Simulation summary

crystal & symmetry & method & volume [Å³ per atom] & experimental value \\
\hline
Sc2Ga3N5 & #156 & DFT-r2SCAN & 11.6 & - \\
alpha-NaAlO2 & - & DFT-r2SCAN & 9.4 & - \\
NaTlO & #156 & DFT-r2SCAN & 18.6 & - \\
Sr(ClO2)2 & #5 & DFT-r2SCAN & 16.3 & Sr(ClO2)2 (Ccce): volume = 16.28 Å³/atom (293 K, diffraction) \\
Bi3TeBr7 & P-3m1 & HSE06+D3 & 33.8 & - \\
Ta3W2Ir & #164 & DFT-r2SCAN & 16.5 & - \\
K3Au3Sb2 & #166 & DFT-r2SCAN & 30.6 & volume = 29.83 Å³/atom (diffraction) \\
K2NbO3(OH) & #1 & DFT-r2SCAN & 13.4 & - \\
Sc3PbC & Pm-3m & DFT-r2SCAN & 18.9 & - \\
LiScSi & #189 & DFT-r2SCAN & 17.1 & - \\
LiMo6S8 & R-3 & DFT-r2SCAN & 18.2 & - \\
CaThAs2 & R-3m & DFT-HSE06 & 27.4 & - \\